Simulation summary

## α-PbO2-type SnO2 in Pbcn, at 7.5 GPa
PBEsol results
average volume per atom: 11.5 Å³ per atom
measured: SnO2 (P42/mnm) at ambient pressure: volume = 11.91 Å³/atom (diffraction)

## Al1 Ba1 Si1 in P-6m2, -1% biaxial strain in the (0001) plane
r2SCAN results
average volume per atom: 27.4 Å³ per atom